C26H6F4N4S4 (P-1): theory against experiment

### Volume
| source | value | notes |
|---|---|---|
| r²SCAN+rVV10 | 12.1 Å³/atom | calculated |
| lab | 12.83 Å³/atom | 298 K, diffraction |